Calculations on Mn2Co4SnSb [P4/mmm] with PBE yield a volume of 13.5 Å^3/atom.
Calculations on BeTaN2 [P6_3mc] with r2SCAN yield a bulk modulus K of 262 GPa.
Calculations on Be6B2O9 [C2] with r2SCAN yield a bulk modulus K of 217 GPa.
Calculations on NaMnF4 [C2/c] with r2SCAN+U yield a volume of 12.3 Å^3/atom. Experimentally, NaMnF4 (P21/c) has a volume of 12.78 Å³/atom (diffraction).
Calculations on BaCuF4 [Cmc21] with PBE yield a net magnetic moment μ of 0.00 μB per atom.
Calculations on CaTc2C2 [Fddd] with r2SCAN yield an E_form of -0.09 eV atom⁻¹.
With r2SCAN+rVV10, we obtain for indium(III) hydroxide [P31m] a volume of 9.8 Å^3/atom.
With r2SCAN+rVV10, we obtain for Cs2BeCo2Te4 [P4_2/nnm] an E_form of -0.56 eV atom⁻¹.
Calculations on Ca3GeO [Pnma] with PBE yield a calculated lowest direct bandgap of 0.21 eV. When Ca3GeO (Imma) is measured, the band gap is 0.8 eV (powder, diffuse reflectance).
Calculations on Ra4BiAsO [I4mm] with r2SCAN yield a calculated E_g of 0.93 eV.
Calculations on Cs3CuAg2P2 [C2/m] with r2SCAN yield a net magnetic moment μ of 0.00 μB per atom.
Calculations on Mn3Pt [P-4m2] with r2SCAN yield an E_form of -0.47 eV atom⁻¹.